Computed values

When HfZrO (P31m, trigonal) is calculated with r²SCAN, the atomic volume is 16 Å³ per atom. When Ge3Te2Se (Cm, monoclinic) is calculated with r²SCAN+rVV10, the atomic volume is 26 Å³ per atom. When Li2NiGeO4 (P2/c, monoclinic) is calculated with r²SCAN, the atomic volume is 9 Å³ per atom. Experiment gives K2Sn2O3 (R-3m) a volume of 21.28 Å³/atom (diffraction). When K2Sn2O3 (I2_13, cubic) is calculated with r²SCAN, the atomic volume is 21 Å³ per atom. When IrGaSi6 (R-3, rhombohedral) is calculated with r²SCAN, the atomic volume is 16 Å³ per atom. When ordered InGe1.5Si0.5S (P3m1, trigonal) is calculated with r²SCAN+rVV10, the atomic volume is 24 Å³ per atom. When WOs (P-6m2, hexagonal) is calculated with r²SCAN, the atomic volume is 15 Å³ per atom. We ran r²SCAN+U on Cs2HgTiO4 (P2_1/m, monoclinic) and found that its atomic volume is 20 Å³ per atom. In the lab, KNbSe2 (P63/mmc) shows a volume of 22.34 Å³/atom (diffraction). When KNbSe2 (P6_3/mmc, hexagonal) is calculated with r²SCAN+rVV10, the atomic volume is 23 Å³ per atom. We ran r²SCAN+U on Cu2MgHfO4 (Pnnm, orthorhombic) and found that its atomic volume is 13 Å³ per atom. Measurements on CsCuO (Ama2) find a volume of 25.60 Å³/atom (diffraction). We ran r²SCAN on CsCuO (I4_1/amd, tetragonal) and found that its atomic volume is 27 Å³ per atom. We ran r²SCANh on Cs2LuGaO4 (P6_3mc, hexagonal) and found that its atomic volume is 23 Å³ per atom. When Nb4CoGe (P4/mcc, tetragonal) is calculated with r²SCAN, the atomic volume is 16 Å³ per atom. We ran r²SCAN on Sc3BN (P3m1, trigonal) and found that its atomic volume is 16 Å³ per atom. We ran vdW-DF3-opt2 on La2AsBr2 (R-3m, rhombohedral) and found that its atomic volume is 32 Å³ per atom. When LiB12 (R-3m, rhombohedral) is calculated with r²SCAN, the atomic volume is 7 Å³ per atom. When Ge3Se4 (R-3m, rhombohedral) is calculated with r²SCAN+D3, the atomic volume is 22 Å³ per atom. We ran r²SCAN on Ga2TiO5 (Pnma, orthorhombic) and found that its atomic volume is 11 Å³ per atom. When Ca2HgAsP (Cmc21) is calculated with r²SCAN, the atomic volume is 24 Å³ per atom. We ran r²SCAN+D4 on Ti2Al2C (P-3m1, trigonal) and found that its atomic volume is 14 Å³ per atom. We ran r²SCAN on ZrNb3In2C2 (P3m1) and found that its atomic volume is 16 Å³ per atom. We ran r²SCAN on Rb2Mo3O9(SeO3) (R3m) and found that its atomic volume is 15 Å³ per atom. We ran r²SCAN on BaLa2O4 (Pnma, orthorhombic) and found that its atomic volume is 18 Å³ per atom. When TlBa2Cd2V3O12 (I41/acd) is calculated with r²SCAN, the atomic volume is 15 Å³ per atom. When Hg3SbO2F6 (R-3m, rhombohedral) is calculated with r²SCAN+rVV10, the atomic volume is 16 Å³ per atom. When Mn2Al9C5N (P3m1, trigonal) is calculated with r²SCAN, the atomic volume is 13 Å³ per atom. In experiments on VOF3 (P21/c), the volume is 13.02 Å³/atom (183 K, diffraction). When VOF3 (P-42_1m, tetragonal) is calculated with r²SCAN+U+rVV10, the atomic volume is 12 Å³ per atom. We ran r²SCAN+U on Rb2Ni2Cr3O12 (P2_13, cubic) and found that its atomic volume is 14 Å³ per atom. We ran r²SCANh on Ti9SiO20 (Cmmm, orthorhombic) and found that its atomic volume is 10 Å³ per atom. When Rb4RuF6 (R-3c) is calculated with r²SCAN, the atomic volume is 19 Å³ per atom. When InAlO3 (Pna2_1, orthorhombic) is calculated with r²SCAN, the atomic volume is 11 Å³ per atom. When Cs2Nd2(SeO3)(TeO3)I4 (Pm, monoclinic) is calculated with HSE06, the atomic volume is 32 Å³ per atom.